Simulation summary

- V2Re2Mo3 in C2/m: PET-MAD-S 1.6 (machine-learned potential) mean atomic volume 14.7 Å³/atom
- W2Fe6SiGe3 in I4mm, +1.2% biaxial strain in the (001) plane: PET-OMAD-S (machine-learned potential) mean atomic volume 11.8 Å³/atom
- Ta3Pt2 intermetallic in I4/mmm: r²SCAN mean atomic volume 17.0 Å³/atom
- cubic Al3Pu: PBEsol mean atomic volume 18.6 Å³/atom
- KNbO3 in Amm2, at 7.5 GPa: PET-OMAD-S+D3(BJ) (machine-learned potential) mean atomic volume 12.0 Å³/atom [experiment: KNbO3 (Amm2) at ambient pressure: volume 12.94 Å³/atom (diffraction)]
- SrMgSn2Se4 in Cmmm: PBEsol mean atomic volume 25.7 Å³/atom
- PdPt4 in C2/m, at 4 GPa: OFR2 mean atomic volume 14.8 Å³/atom
- TaPd5Zn4 intermetallic in P4/mmm: r²SCAN mean atomic volume 14.4 Å³/atom
- HfRh6Ga intermetallic in P4/mmm: PBEsol mean atomic volume 14.2 Å³/atom
- Sr2FeWO6 (strontium iron tungsten oxide) in Fm-3m, ISPIN = 1: PBEsol (remark: doubtful) mean atomic volume 11.5 Å³/atom [experiment: Sr2FeWO6 (P21/c): volume 12.57 Å³/atom (diffraction)]
- ordered Mg0.125Zn0.875S0.875Se0.125 in P3m1: PET-MAD-S 1.6 (machine-learned potential) mean atomic volume 20.3 Å³/atom
- TiV4Mo intermetallic in Cmmm: HISS mean atomic volume 13.9 Å³/atom
- Mo5Cr intermetallic in C2/m, uniaxial strain ε = -0.5% along [010]: MACE-MPA-0 (machine-learned potential) mean atomic volume 15.1 Å³/atom
- Sr3Rh7Cu2 intermetallic in R-3m, external pressure of 2.5 GPa: HSE06 mean atomic volume 17.4 Å³/atom
- Ta7Mo in R-3m: r²SCAN mean atomic volume 17.7 Å³/atom
- ordered Mg0.5Cd0.5Se in I-42d: PET-OMAD-S (machine-learned potential) mean atomic volume 27.1 Å³/atom